{"formula": "KAg2SbS4", "sg": "I-42m, #121", "xc": "vdW-DF3-opt2", "E_f [eV/atom]": -0.4}
{"formula": "tetragonal KO2", "xc": "DFT-r2SCAN", "net magnetic moment μ [μB/atom]": 0.0}
{"formula": "ScCu2", "sg": "I4/mmm, #139", "xc": "vdW-DF3-opt2", "volume [A^3/atom]": 15}
{"formula": "KBO2", "sg": "R-3c, #167", "xc": "revPBE+D3", "E_f [eV/atom]": -2.3, "experiment": "formation enthalpy = -981.6 kJ/mol (298.15 K)"}
{"formula": "beta-Bi2Mo2O9", "xc": "r2SCAN+D3", "remark": "D3 may have made this false; without LO-TO splitting", "highest Γ-point phonon frequency [cm-1]": 922}
{"formula": "m-GaTe", "xc": "MS2", "volume [A^3/atom]": 32, "experiment": "volume = 29.94 Å³/atom (diffraction)"}
{"formula": "sphalerite (ZnS)", "xc": "vdW-DF2", "ωTO(Γ) [cm-1]": 235, "experiment": "zone-centre TO phonon = 271 cm⁻¹ (cubic, 298 K, Raman scattering)"}
{"formula": "Lu5Ge3", "sg": "P63/mcm", "xc": "RPBE", "E_f [eV/atom]": -0.7, "experiment": "formation enthalpy = -744.8 kJ/mol (298.15 K)"}
{"formula": "pyromorphite (Pb5(PO4)3Cl)", "xc": "DFT-r2SCAN", "calculated E_gap [eV]": 3.8}
{"formula": "half-Heusler TiCoSb", "xc": "BEEF-vdW", "volume [A^3/atom]": 17}
{"formula": "HgF2", "sg": "Fm-3m", "xc": "BLYP", "unit cell dimension a [Å]": 5.709, "experiment": "a = 5.54 Å (fluorite type)"}
{"formula": "pyrite-type OsSe2", "xc": "DFT (LDA)", "calculated E_gap [eV]": 0.0}
{"formula": "cubic perovskite KTaO3", "xc": "revPBE+D3", "remark": "of the electrons alone, at long wavelengths", "refraction index": 2.31, "birefringence": 0.000, "experiment": "refractive index = 2.24 (cubic perovskite, single crystal, paraelectric phase)"}
{"formula": "spessartine garnet Mn3Al2Si3O12", "xc": "r2SCAN+D3", "remark": "D3 may have made this false", "volume [A^3/atom]": 10, "experiment": "volume = 9.79 Å³/atom (261 K, diffraction)"}
{"formula": "BiCu3S3", "sg": "P2_12_12_1, #19", "xc": "HSE06+D3", "remark": "the highest polar mode's", "ωTO(Γ) [cm-1]": 364}
{"formula": "chalcostibite CuSbS2", "sg": "Pnma, #62", "case": "structure relaxed with r2SCAN+rVV10", "xc": "LC-ωPBE", "calculated lowest direct bandgap [eV]": 6.04, "experiment": "smallest direct gap = 1.45 eV (powder, diffuse reflectance)"}